Relaxed structures from a DFT study of Zn on Y's site in YOF (R-3m)

They can include metastable forms and reference structures, such as a clean host or a free molecule. Learned potentials proposed many of the starting structures, and made any amorphous part.

A periodic cell (F44O44Y43Zn, charge -2, atomic moments summing to 0.6 μB), relaxed in r2SCAN:
132
Lattice="-1.8981 -1.0959 12.5995 -11.3886 2.1917 -6.2998 3.7962 -10.9587 -6.2998" pbc="T T T"
O -7.587 -8.782 -10.557
O -5.802 -7.741 -8.599
O -7.584 -4.392 -8.62
Zn -7.586 -8.741 -8.455
Y -3.863 -8.797 -8.029
Y -5.731 -5.543 -8.034
F -1.91 -9.873 -6.979
F -3.838 -6.604 -7.005
F -9.459 -3.308 -6.983
F -7.579 -6.414 -6.899
F -9.412 1.076 -5.663
F -0.004 -8.774 -5.62
F -3.749 -8.73 -5.576
F -9.532 -5.477 -5.589
F -5.637 -5.472 -5.583
F -1.911 -5.495 -5.614
F -7.571 -2.193 -5.617
F -7.586 -8.774 -5.519
Y -5.713 -9.857 -4.6
Y 1.918 -9.89 -4.591
Y -7.594 -6.599 -4.593
Y -3.784 -6.577 -4.552
Y 0.02 -6.594 -4.552
Y -5.693 -3.302 -4.567
Y -7.564 0.009 -4.576
Y -1.89 -9.862 -4.549
Y -9.524 -3.259 -4.525
O -5.671 -7.666 -3.998
O -1.873 -7.671 -3.987
O 1.906 -7.703 -4.006
O -7.59 -4.391 -4.02
O -3.775 -4.38 -3.993
O -9.425 -1.051 -4.047
O -5.668 -1.105 -4.016
O -5.686 -9.867 -2.29
O -1.877 -9.877 -2.28
O 2.02 -9.934 -2.292
O -7.587 -6.586 -2.291
O -3.776 -6.581 -2.282
O 0.031 -6.6 -2.272
O -9.431 -3.291 -2.268
O -5.688 -3.294 -2.299
O -1.88 -3.29 -2.286
O -7.57 -0.006 -2.327
O -3.789 0.001 -2.285
O -11.382 0.224 -2.267
Y -9.565 -1.055 -1.774
Y -9.498 -7.659 -1.745
Y -5.687 -7.677 -1.744
Y -1.872 -7.686 -1.72
Y 1.952 -7.733 -1.719
Y -7.584 -4.387 -1.747
Y -3.783 -4.385 -1.729
Y 0.016 -4.408 -1.73
Y -5.704 -1.095 -1.744
Y -1.885 -1.097 -1.737
F -7.586 -8.768 -0.696
F -3.788 -8.774 -0.688
F 0.041 -8.803 -0.711
F -9.493 -5.455 -0.705
F -5.683 -5.485 -0.689
F -1.887 -5.486 -0.681
F -7.573 -2.179 -0.677
F -3.82 -2.212 -0.712
F 0.007 -2.192 -0.685
F -9.314 0.991 -0.593
F -9.481 -7.613 0.643
F 0.011 -4.394 0.643
F -1.968 -1.111 0.633
F -0.037 -10.932 0.717
F -5.685 -7.671 0.671
F -1.887 -7.685 0.678
F -7.592 -4.402 0.682
F -3.798 -4.391 0.682
F -9.497 -1.147 0.725
F -5.685 -1.087 0.692
Y -7.601 -8.791 1.705
Y -0.003 -8.775 1.747
Y -9.483 -5.491 1.724
Y -5.691 -5.493 1.741
Y -7.599 -2.194 1.725
Y -3.814 -2.183 1.726
Y -3.798 -8.759 1.751
Y -1.855 -5.438 1.785
Y -11.381 -2.201 1.751
Y 0.009 -2.243 1.752
O -1.919 -9.861 2.308
O 1.886 -9.862 2.298
O -5.699 -9.844 2.295
O -7.585 -6.606 2.292
O -3.791 -6.578 2.29
O -0.01 -6.619 2.283
O -9.481 -3.305 2.3
O -5.708 -3.307 2.276
O -1.951 -3.24 2.253
O -11.382 -0.023 2.307
O -7.585 0 2.288
O -3.779 0.018 2.303
O -3.815 -8.774 4.024
O -0.012 -8.758 4.018
O -5.71 -5.496 4.011
O -1.96 -5.49 4.045
O -11.378 -2.208 4.022
O -7.576 -2.201 4.002
O -3.812 -2.204 3.975
Y 0.001 -6.498 4.536
Y -1.813 -3.248 4.529
Y -1.91 -9.852 4.57
Y -3.813 -6.58 4.572
Y -9.475 -3.308 4.57
Y -5.679 -3.302 4.558
Y -11.382 -0.004 4.568
Y -7.575 -0.006 4.554
Y -3.717 -0.035 4.573
F 0.006 -10.952 5.607
F -1.902 -7.673 5.631
F -7.597 -4.406 5.609
F -3.805 -4.374 5.627
F -9.447 -1.115 5.587
F -5.678 -1.111 5.619
F 0.006 -4.351 5.662
F -2.062 -1.208 5.708
F 0.006 -6.578 6.992
F -5.696 -3.299 6.984
F -1.88 -3.348 7.03
F -7.577 0.008 6.98
Y -3.78 -4.382 8.031
Y -5.681 -1.097 8.038
Y -1.866 -1.091 8.001
O -1.896 -5.512 8.606
O -3.79 -2.195 8.586
O -1.89 -1.096 10.308

A periodic cell (F22O22Y21Zn, charge +2, net moment 1 μB), relaxed in HSE06:
66
Lattice="7.5924 -6.5752 0 -7.5924 -2.1917 6.2998 -1.8981 -7.6711 -6.2998" pbc="T T T"
F -0.225 -8.653 -5.358
Y 3.584 -13.026 -4.812
Y -1.91 -9.988 -4.551
Y 1.872 -9.813 -4.528
O -0.001 -10.989 -3.992
O 1.956 -14.16 -3.888
O 3.752 -11.025 -3.929
O -2.187 -7.493 -3.902
O -2.827 -7.123 -2.823
O -1.823 -9.766 -2.277
O 1.895 -9.798 -2.288
O 5.705 -9.784 -2.34
O -0.066 -6.709 -2.263
O -0.057 -13.175 -2.247
Y 5.715 -7.635 -1.781
Y 0.01 -10.961 -1.75
Y -3.809 -10.904 -1.713
Y 3.837 -10.734 -1.683
Y -5.859 -7.816 -1.66
Y 1.925 -7.625 -1.738
Y -0.068 -4.433 -1.704
Zn -1.412 -7.968 -1.462
F 2.408 -12.34 -1.176
F -1.948 -12.015 -0.702
F -3.965 -8.744 -0.689
F 3.83 -8.7 -0.677
F 1.843 -5.499 -0.719
F -2.02 -5.322 -0.694
F 0.002 -2.221 -0.657
F -5.818 -11.964 -0.596
F -7.599 -8.828 -0.64
F 0.194 -8.898 -0.522
F -1.848 -7.669 0.548
F 0.159 -11.236 0.551
F 3.705 -4.354 0.628
F -1.927 -14.28 0.7
F -3.804 -10.999 0.731
F -5.81 -7.566 0.701
F 5.739 -7.598 0.716
F -0.013 -4.39 0.73
F -3.924 -4.308 0.71
F 1.98 -7.601 0.778
Y -1.887 -12.067 1.726
Y -3.748 -8.76 1.683
Y -1.942 -5.468 1.715
Y 3.777 -8.755 1.774
Y -7.508 -8.706 1.777
Y 0.019 -8.719 1.774
Y -5.708 -5.471 1.805
Y 1.867 -5.491 1.786
O -1.838 -9.859 2.221
O 1.844 -9.856 2.33
O -5.668 -9.8 2.273
O -3.795 -6.58 2.252
O -0.054 -6.549 2.31
O -1.906 -3.27 2.312
O -7.628 -6.609 2.38
O -3.77 -8.75 3.96
O -0.023 -8.722 4.04
O -5.728 -5.495 4.002
O -1.97 -5.425 4.012
O -3.853 -2.245 3.979
Y -3.842 -6.555 4.504
Y -0.073 -6.524 4.561
Y -5.755 -3.317 4.567
F -1.965 -7.618 5.568

A periodic cell (F22O22Y21Zn, charge +1), relaxed in HSE06 with forces of up to 0.37 eV/Å left:
66
Lattice="7.5924 -6.5752 0 -7.5924 -2.1917 6.2998 -1.8981 -7.6711 -6.2998" pbc="T T T"
F -0.14 -8.699 -5.475
Y 3.68 -13.091 -4.735
Y -1.932 -9.9 -4.523
Y 1.872 -9.828 -4.529
O -2.03 -7.594 -4.05
O -0.012 -10.96 -3.989
O 1.897 -7.62 -4.012
O 1.93 -14.174 -3.891
O 3.758 -11.014 -3.93
O -2.827 -7.136 -2.889
O -1.852 -9.791 -2.263
O 1.89 -9.815 -2.279
O 5.702 -9.771 -2.337
O -0.053 -13.153 -2.245
O -0.049 -6.668 -2.231
Y 5.703 -7.624 -1.776
Y -3.811 -10.904 -1.719
Y -0.014 -10.936 -1.749
Y 3.847 -10.758 -1.703
Y -5.85 -7.815 -1.67
Y 1.902 -7.634 -1.732
Y -0.069 -4.424 -1.69
Zn -1.525 -7.897 -1.571
F 2.43 -12.356 -1.165
F -1.951 -11.998 -0.699
F -7.619 -8.806 -0.658
F -4.002 -8.777 -0.653
F 3.799 -8.726 -0.693
F 1.867 -5.481 -0.69
F -2.008 -5.277 -0.654
F -0.028 -2.192 -0.66
F -5.777 -12.004 -0.623
F 0.137 -8.871 -0.553
F -1.886 -7.646 0.54
F 0.158 -11.218 0.555
F -1.918 -14.206 0.671
F -3.814 -10.999 0.74
F -5.819 -7.559 0.706
F 5.643 -7.641 0.678
F -0.004 -4.371 0.73
F 3.747 -4.369 0.668
F -3.942 -4.318 0.718
F 1.96 -7.61 0.759
Y -1.897 -12.062 1.731
Y -3.779 -8.749 1.694
Y -1.935 -5.463 1.715
Y 3.762 -8.758 1.774
Y -7.581 -8.722 1.811
Y -0.001 -8.71 1.751
Y -5.716 -5.481 1.822
Y 1.877 -5.464 1.783
O -1.858 -9.844 2.217
O 1.821 -9.855 2.327
O -3.799 -6.573 2.276
O -0.044 -6.545 2.299
O -1.915 -3.264 2.31
O -7.635 -6.6 2.388
O -3.784 -8.749 3.978
O -0.03 -8.719 4.027
O -5.726 -5.493 4.025
O -1.953 -5.432 4.012
O -3.868 -2.249 3.985
Y -3.826 -6.556 4.536
Y -0.063 -6.525 4.558
Y -5.764 -3.312 4.578
F -1.935 -7.629 5.589

A periodic cell (F22O22Y21Zn, net moment 1 μB), relaxed in HSE06 with forces of up to 0.14 eV/Å left:
66
Lattice="7.5924 -6.5752 0 -7.5924 -2.1917 6.2998 -1.8981 -7.6711 -6.2998" pbc="T T T"
F -0.034 -8.769 -5.594
Y 3.715 -13.113 -4.606
Y -1.897 -9.951 -4.587
Y 1.898 -9.843 -4.553
O -1.905 -7.649 -4.219
O 1.918 -14.212 -3.97
O -0.005 -10.954 -3.965
O 3.77 -10.999 -3.994
O 1.902 -7.64 -4.004
O 0.017 -13.145 -2.265
O -5.708 -9.866 -2.339
O 1.927 -9.857 -2.325
O 5.683 -9.86 -2.336
O -1.893 -9.664 -2.338
O -3.597 -6.691 -2.34
O -0.171 -6.697 -2.338
Zn -1.886 -7.684 -2.056
Y 3.846 -10.995 -1.739
Y -3.799 -10.91 -1.742
Y 0.018 -10.902 -1.726
Y -5.633 -7.692 -1.731
Y 1.866 -7.696 -1.736
Y 5.683 -7.673 -1.747
Y -0.052 -4.429 -1.729
F 1.994 -12.073 -0.777
F -1.907 -11.954 -0.767
F 1.816 -5.523 -0.776
F -5.698 -12.015 -0.684
F -7.551 -8.777 -0.682
F 3.798 -8.799 -0.692
F -0.033 -2.224 -0.687
F -3.973 -8.882 -0.585
F 0.187 -8.875 -0.572
F -1.897 -5.276 -0.586
F -1.88 -14.205 0.66
F 0.011 -11.077 0.696
F -3.779 -11.027 0.749
F 5.69 -7.667 0.698
F -5.724 -7.598 0.711
F 1.964 -7.608 0.729
F 0.069 -4.385 0.732
F 3.732 -4.383 0.675
F -1.901 -7.661 0.769
F -3.85 -4.37 0.752
Y -1.896 -12.059 1.742
Y -3.754 -8.755 1.733
Y 3.785 -8.771 1.736
Y -7.51 -8.719 1.704
Y -0.022 -8.739 1.732
Y -1.915 -5.512 1.742
Y -5.702 -5.461 1.776
Y 1.895 -5.484 1.794
O -1.878 -9.875 2.294
O 1.864 -9.842 2.302
O -7.588 -6.605 2.346
O -3.815 -6.575 2.317
O 0.008 -6.564 2.321
O -1.878 -3.299 2.305
O -3.792 -8.776 4.015
O -0.018 -8.749 4.034
O -5.714 -5.468 4.018
O -1.912 -5.475 4.021
Y -3.815 -6.571 4.55
Y 0 -6.551 4.561
Y -5.713 -3.281 4.551
F -1.919 -7.654 5.637

A periodic cell (F22O22Y21Zn, charge -1), relaxed in HSE06:
66
Lattice="7.5924 -6.5752 0 -7.5924 -2.1917 6.2998 -1.8981 -7.6711 -6.2998" pbc="T T T"
F 0.064 -8.823 -5.646
Y 3.805 -13.165 -4.582
Y -1.892 -9.857 -4.586
Y 1.91 -9.862 -4.55
O -1.896 -7.662 -4.282
O 1.931 -14.215 -3.97
O 3.795 -11.016 -3.986
O -0.007 -10.94 -3.971
O 1.889 -7.652 -3.999
O 0.024 -13.136 -2.267
O -5.717 -9.866 -2.335
O 1.924 -9.873 -2.332
O 5.685 -9.854 -2.318
O -1.892 -9.703 -2.311
O -3.657 -6.662 -2.285
O -0.123 -6.671 -2.293
Zn -1.894 -7.673 -2.194
Y 3.836 -11.014 -1.731
Y -3.779 -10.896 -1.749
Y -0.005 -10.887 -1.731
Y -5.62 -7.678 -1.724
Y 1.849 -7.696 -1.737
Y 5.678 -7.672 -1.742
Y -0.052 -4.451 -1.717
F -1.909 -11.957 -0.766
F -5.656 -12.044 -0.718
F 1.956 -12.05 -0.727
F -7.575 -8.781 -0.685
F 3.759 -8.81 -0.706
F 1.853 -5.509 -0.74
F -0.03 -2.191 -0.686
F -3.982 -8.891 -0.574
F 0.198 -8.882 -0.561
F -1.902 -5.273 -0.576
F -1.875 -14.136 0.628
F -0.011 -11.07 0.714
F 5.609 -7.706 0.654
F -5.735 -7.609 0.714
F 1.963 -7.609 0.739
F 0.07 -4.372 0.721
F 3.753 -4.376 0.676
F -3.78 -11.033 0.755
F -1.905 -7.657 0.805
F -3.847 -4.37 0.762
Y -7.59 -8.771 1.719
Y -3.775 -8.751 1.731
Y 3.782 -8.767 1.74
Y -0.031 -8.739 1.727
Y -1.901 -5.497 1.733
Y -1.898 -12.064 1.757
Y -5.719 -5.478 1.775
Y 1.912 -5.465 1.786
O -1.894 -9.871 2.301
O 1.856 -9.853 2.301
O -3.82 -6.566 2.322
O 0.025 -6.557 2.313
O -1.874 -3.278 2.304
O -7.602 -6.618 2.351
O -3.801 -8.771 4.016
O -0.019 -8.748 4.02
O -5.717 -5.476 4.026
O -1.893 -5.477 4.003
Y -3.801 -6.565 4.557
Y 0.009 -6.551 4.559
Y -5.711 -3.282 4.554
F -1.904 -7.656 5.632

A periodic cell (F22O22Y21Zn, charge -2, net moment 1 μB), relaxed in HSE06 with forces of up to 0.11 eV/Å left:
66
Lattice="7.5924 -6.5752 0 -7.5924 -2.1917 6.2998 -1.8981 -7.6711 -6.2998" pbc="T T T"
F 0.049 -8.801 -5.646
Y -1.878 -9.88 -4.554
Y 1.942 -9.874 -4.571
Y 3.819 -13.17 -4.544
O -1.877 -7.688 -4.144
O 0.061 -10.957 -4.017
O 3.834 -10.977 -4.021
O 1.934 -7.696 -4.039
O -1.885 -9.995 -2.362
O 0.029 -13.149 -2.288
O 1.946 -9.879 -2.341
O 5.697 -9.846 -2.322
O -3.876 -6.536 -2.34
O 0.127 -6.528 -2.347
Zn -1.888 -7.69 -2.023
Y -3.771 -10.935 -1.764
Y 1.884 -7.688 -1.755
Y 5.692 -7.678 -1.751
Y 3.825 -11.002 -1.746
Y 0.013 -10.927 -1.749
Y -5.644 -7.68 -1.742
Y -0.02 -4.425 -1.734
F -5.675 -12.071 -0.713
F -1.886 -12.078 -0.696
F 1.889 -12.039 -0.665
F -7.578 -8.783 -0.704
F 3.794 -8.783 -0.696
F 1.938 -5.458 -0.667
F -0.009 -2.186 -0.695
F -4.007 -8.898 -0.594
F 0.228 -8.896 -0.596
F -1.887 -5.239 -0.581
F -1.873 -14.233 0.663
F -3.757 -11.027 0.692
F -0.029 -11.009 0.718
F 5.661 -7.687 0.661
F -5.736 -7.627 0.722
F 1.941 -7.627 0.709
F -3.863 -4.381 0.723
F 0.076 -4.37 0.726
F 3.836 -4.393 0.686
F -1.898 -7.656 0.913
Y -1.891 -12.063 1.736
Y -3.773 -8.754 1.711
Y 3.784 -8.78 1.725
Y -0.027 -8.745 1.706
Y -1.897 -5.498 1.716
Y -7.574 -8.776 1.757
Y -5.722 -5.474 1.752
Y 1.932 -5.475 1.757
O -1.9 -9.88 2.3
O 1.862 -9.857 2.292
O -7.609 -6.572 2.306
O -3.831 -6.557 2.315
O 0.043 -6.552 2.31
O 3.809 -6.598 2.29
O -1.916 -3.293 2.26
O -3.788 -8.765 4
O -0.008 -8.759 3.999
O -5.707 -5.473 4.014
O -1.889 -5.488 3.992
O -3.817 -2.219 3.958
Y -3.797 -6.574 4.548
Y -5.702 -3.283 4.547
Y 0.018 -6.562 4.553
F -1.888 -7.667 5.596

A periodic cell (F22O22Y21Zn, charge -3), relaxed in HSE06 with forces of up to 0.10 eV/Å left:
66
Lattice="7.5924 -6.5752 0 -7.5924 -2.1917 6.2998 -1.8981 -7.6711 -6.2998" pbc="T T T"
F 0.096 -8.828 -5.679
Y 1.969 -9.889 -4.591
Y 3.835 -13.182 -4.522
Y -1.869 -9.882 -4.544
O -1.868 -7.71 -4.277
O 1.956 -7.727 -4.062
O 0.11 -10.968 -4.043
O 3.869 -10.961 -4.039
O -1.879 -10.226 -2.422
O 1.964 -9.885 -2.364
O -4.075 -6.432 -2.383
O 0.339 -6.404 -2.393
O 0.026 -13.163 -2.289
O 5.698 -9.82 -2.327
Y -3.779 -10.955 -1.777
Y 0.033 -10.952 -1.765
Y 3.818 -10.983 -1.761
Y -5.674 -7.689 -1.751
Y 1.909 -7.696 -1.766
Y 5.696 -7.67 -1.751
Zn -1.875 -7.68 -1.745
Y -0.01 -4.395 -1.739
F -5.656 -12.094 -0.728
F -1.881 -12.129 -0.667
F -7.587 -8.79 -0.708
F 3.781 -8.785 -0.702
F -0.011 -2.174 -0.694
F 1.831 -12.022 -0.614
F 0.323 -8.952 -0.579
F -4.103 -8.937 -0.568
F 1.993 -5.414 -0.612
F -1.888 -5.124 -0.539
F 5.623 -7.699 0.634
F -1.864 -14.233 0.66
F -3.737 -11.031 0.667
F -0.063 -10.985 0.73
F -5.761 -7.621 0.737
F 1.928 -7.615 0.7
F -3.9 -4.386 0.719
F 0.092 -4.363 0.736
F 3.894 -4.401 0.688
F -1.91 -7.64 1.016
Y -1.889 -12.052 1.724
Y -3.789 -8.754 1.716
Y 3.768 -8.787 1.71
Y -0.031 -8.743 1.705
Y -5.743 -5.47 1.748
Y -1.901 -5.483 1.724
Y -7.582 -8.78 1.775
Y 1.944 -5.476 1.75
O -1.954 -3.293 2.236
O -1.913 -9.87 2.302
O 1.843 -9.855 2.288
O 3.791 -6.634 2.271
O -7.628 -6.54 2.295
O -3.856 -6.548 2.321
O 0.051 -6.542 2.312
O -3.836 -2.236 3.945
O -3.785 -8.764 4.003
O -0.007 -8.757 3.992
O -5.71 -5.456 4.021
O -1.895 -5.495 3.985
Y -3.806 -6.576 4.548
Y -5.708 -3.278 4.55
Y 0.014 -6.557 4.557
F -1.878 -7.667 5.576

A periodic cell (F22O22Y21Zn, charge +3), relaxed in HSE06 with forces of up to 0.17 eV/Å left:
66
Lattice="7.5924 -6.5752 0 -7.5924 -2.1917 6.2998 -1.8981 -7.6711 -6.2998" pbc="T T T"
F -0.283 -8.617 -5.333
Y 3.594 -13.013 -4.796
Y -1.889 -10.022 -4.523
Y 1.861 -9.776 -4.516
O 0.069 -10.979 -3.957
O 3.72 -10.964 -4.044
O 1.961 -14.189 -3.92
O 1.841 -7.568 -3.931
O -1.811 -7.074 -3.371
O -3.018 -6.768 -2.68
O -0.713 -6.893 -2.476
O 5.679 -9.774 -2.403
O -0.046 -13.195 -2.256
O -1.875 -9.885 -2.283
O 1.982 -9.844 -2.252
Y 3.911 -10.881 -1.752
Y -3.827 -10.981 -1.728
Y 0.068 -10.99 -1.739
Y -5.795 -7.805 -1.728
Y 2.06 -7.754 -1.675
Y -0.089 -4.276 -1.718
Zn -1.848 -8.219 -1.304
F 2.29 -12.292 -1.153
F 1.525 -5.683 -1.043
F -1.951 -12.066 -0.677
F -7.547 -8.829 -0.679
F -3.874 -8.72 -0.709
F -0.039 -2.211 -0.699
F -5.835 -12 -0.557
F 0.129 -8.797 -0.621
F 3.961 -8.7 -0.62
F -1.889 -5.188 -0.592
F 3.609 -4.521 0.543
F 0.136 -11.151 0.577
F -1.905 -7.652 0.602
F -5.747 -7.572 0.649
F -1.91 -14.347 0.672
F -3.842 -10.914 0.716
F 2.008 -7.594 0.715
F -3.941 -4.352 0.669
F 0.126 -4.356 0.73
F -1.543 -0.885 0.94
Y -7.481 -8.634 1.583
Y -1.905 -12.041 1.68
Y -3.779 -8.755 1.733
Y 0.032 -8.72 1.734
Y -1.939 -5.487 1.703
Y 3.795 -8.788 1.773
Y -5.691 -5.454 1.787
Y 1.87 -5.501 1.814
O -1.84 -9.836 2.207
O 1.876 -9.835 2.307
O -3.814 -6.586 2.267
O -0.048 -6.56 2.288
O -1.91 -3.313 2.274
O -7.606 -6.615 2.362
O -3.756 -8.785 3.988
O 0.008 -8.727 4.005
O -5.722 -5.46 4.004
O -1.982 -5.462 4.015
O -3.816 -2.257 3.991
Y -1.847 -9.815 4.483
Y -3.846 -6.572 4.498
Y -0.076 -6.546 4.535
Y -5.729 -3.298 4.543
F -1.952 -7.658 5.565

A periodic cell (F22O22Y21Zn, charge +3), relaxed in DD-RSH-CAM with forces of up to 0.24 eV/Å left:
66
Lattice="7.5924 -6.5752 0 -7.5924 -2.1917 6.2998 -1.8981 -7.6711 -6.2998" pbc="T T T"
F -0.466 -8.516 -5.054
Y 3.543 -12.994 -4.954
Y 1.906 -9.81 -4.536
O 0.067 -11.032 -4.004
O 1.991 -14.138 -3.932
O 3.75 -11.072 -3.938
O -2.657 -7.175 -3.041
O 5.694 -9.779 -2.372
O -0.082 -13.238 -2.299
O -1.801 -9.804 -2.301
O 1.955 -9.745 -2.314
O -0.093 -6.756 -2.323
O -3.349 -6.799 -2.167
Y 0.103 -11.041 -1.77
Y 1.963 -7.603 -1.794
Y -3.826 -10.921 -1.732
Y 3.832 -10.686 -1.671
Y -5.899 -7.82 -1.684
Y -0.058 -4.411 -1.735
Zn -1.21 -8.125 -1.481
F 2.177 -12.199 -1.214
F 1.843 -5.511 -0.8
F -1.954 -12.132 -0.702
F -4.031 -8.824 -0.682
F -1.981 -5.23 -0.668
F 0.033 -2.236 -0.687
F -7.568 -8.888 -0.641
F 3.956 -8.644 -0.63
F -5.928 -11.822 -0.518
F 0.29 -8.98 -0.533
F -1.799 -7.725 0.43
F 0.126 -11.283 0.526
F 3.713 -4.335 0.52
F -5.819 -7.509 0.617
F -3.767 -11.049 0.714
F 1.99 -7.596 0.746
F 0.04 -4.417 0.703
F -3.952 -4.31 0.654
F -1.929 -14.499 0.82
F -1.52 -0.86 0.939
Y -3.711 -8.784 1.623
Y -1.873 -12.077 1.705
Y -7.435 -8.66 1.708
Y 0.029 -8.712 1.733
Y -1.953 -5.476 1.672
Y 1.87 -5.515 1.745
Y 0.008 -2.415 1.72
Y 3.769 -8.773 1.762
Y -5.707 -5.466 1.756
O -1.813 -9.869 2.186
O -5.627 -9.782 2.216
O -3.787 -6.606 2.183
O 1.85 -9.854 2.279
O -0.079 -6.551 2.272
O -1.918 -3.299 2.273
O -7.616 -6.596 2.368
O -3.746 -8.775 3.909
O -3.852 -2.231 3.931
O -0.001 -8.722 3.985
O -5.703 -5.491 3.954
O -2.011 -5.424 3.997
Y -1.84 -9.825 4.44
Y -3.851 -6.596 4.424
Y -0.104 -6.542 4.498
Y -5.748 -3.314 4.495
F -1.967 -7.652 5.491

A periodic cell (F22O22Y21Zn, charge +2, net moment 1 μB), relaxed in DD-RSH-CAM with forces of up to 0.13 eV/Å left:
66
Lattice="7.5924 -6.5752 0 -7.5924 -2.1917 6.2998 -1.8981 -7.6711 -6.2998" pbc="T T T"
F -0.226 -8.653 -5.337
Y 3.586 -13.03 -4.816
Y -1.905 -9.991 -4.553
Y 1.877 -9.813 -4.527
O 0.003 -10.994 -3.99
O 1.956 -14.161 -3.889
O 3.752 -11.03 -3.926
O -2.176 -7.497 -3.914
O -2.793 -7.141 -2.845
O -1.816 -9.772 -2.277
O 1.892 -9.796 -2.287
O 5.702 -9.777 -2.342
O -0.053 -6.708 -2.26
O -0.06 -13.18 -2.248
Y 5.713 -7.633 -1.782
Y 0.004 -10.963 -1.749
Y -3.813 -10.906 -1.71
Y 3.835 -10.725 -1.678
Y -5.868 -7.82 -1.656
Y 1.929 -7.625 -1.738
Y -0.067 -4.427 -1.699
Zn -1.392 -7.976 -1.455
F 2.428 -12.353 -1.206
F -1.954 -12.013 -0.705
F -3.992 -8.769 -0.673
F 3.822 -8.704 -0.682
F 1.843 -5.499 -0.722
F -2.01 -5.284 -0.679
F 0.009 -2.217 -0.657
F -5.826 -11.959 -0.589
F -7.592 -8.833 -0.638
F 0.18 -8.892 -0.523
F 0.165 -11.248 0.541
F -1.846 -7.67 0.538
F 3.715 -4.362 0.628
F -1.934 -14.273 0.693
F -3.802 -11.005 0.74
F -5.821 -7.56 0.701
F 5.73 -7.595 0.705
F -0.008 -4.381 0.736
F -3.929 -4.304 0.712
F 1.975 -7.602 0.787
Y -1.889 -12.068 1.725
Y -3.75 -8.763 1.684
Y -1.942 -5.461 1.717
Y 3.772 -8.756 1.772
Y -7.502 -8.707 1.777
Y 0.017 -8.714 1.775
Y -5.713 -5.471 1.811
Y 1.867 -5.493 1.785
O -1.838 -9.855 2.22
O 1.837 -9.858 2.33
O -5.665 -9.798 2.275
O -3.796 -6.579 2.253
O -0.059 -6.546 2.309
O -1.905 -3.264 2.315
O -7.631 -6.611 2.387
O -3.768 -8.748 3.96
O -0.026 -8.719 4.039
O -5.725 -5.494 4.002
O -1.974 -5.423 4.011
O -3.859 -2.246 3.972
Y -3.841 -6.556 4.507
Y -0.078 -6.521 4.561
Y -5.756 -3.314 4.563
F -1.965 -7.614 5.572

A periodic cell (F22O22Y21Zn, charge +1), relaxed in DD-RSH-CAM with forces of up to 0.12 eV/Å left:
66
Lattice="7.5924 -6.5752 0 -7.5924 -2.1917 6.2998 -1.8981 -7.6711 -6.2998" pbc="T T T"
F -0.137 -8.7 -5.461
Y 3.683 -13.094 -4.726
Y -1.928 -9.904 -4.526
Y 1.876 -9.828 -4.531
O -2.022 -7.598 -4.057
O -0.008 -10.964 -3.989
O 1.901 -7.615 -4.01
O 1.926 -14.178 -3.89
O 3.758 -11.01 -3.926
O -2.793 -7.152 -2.916
O -1.847 -9.799 -2.267
O 1.887 -9.81 -2.279
O 5.701 -9.766 -2.339
O -0.057 -13.158 -2.245
O -0.037 -6.666 -2.234
Y -0.018 -10.938 -1.751
Y 5.703 -7.623 -1.775
Y -3.814 -10.906 -1.717
Y 3.843 -10.749 -1.701
Y -5.857 -7.82 -1.671
Y 1.904 -7.632 -1.732
Y -0.069 -4.421 -1.688
Zn -1.516 -7.9 -1.576
F 2.451 -12.37 -1.195
F -1.956 -11.995 -0.701
F -7.612 -8.809 -0.661
F 3.794 -8.729 -0.698
F 1.865 -5.482 -0.692
F -0.022 -2.188 -0.664
F -5.782 -12.004 -0.62
F 0.123 -8.866 -0.556
F -4.026 -8.8 -0.64
F -2.001 -5.245 -0.643
F 0.165 -11.227 0.546
F -1.886 -7.646 0.538
F -1.923 -14.202 0.67
F -3.812 -11.003 0.747
F -5.827 -7.554 0.708
F 5.641 -7.635 0.676
F -0.001 -4.366 0.735
F 3.755 -4.375 0.671
F -3.946 -4.313 0.722
F 1.955 -7.612 0.766
Y -1.902 -12.065 1.731
Y -3.779 -8.754 1.694
Y -1.938 -5.459 1.716
Y 3.759 -8.755 1.771
Y -7.577 -8.724 1.811
Y -0.001 -8.705 1.752
Y -5.719 -5.48 1.826
Y 1.88 -5.466 1.784
O -1.856 -9.842 2.219
O 1.817 -9.857 2.332
O -3.801 -6.575 2.278
O -0.05 -6.542 2.301
O -1.918 -3.263 2.313
O -7.638 -6.598 2.392
O -3.781 -8.745 3.977
O -0.034 -8.714 4.027
O -5.728 -5.492 4.021
O -1.956 -5.433 4.01
O -3.873 -2.255 3.978
Y -3.829 -6.554 4.54
Y -0.066 -6.521 4.563
Y -5.766 -3.311 4.579
F -1.937 -7.625 5.595
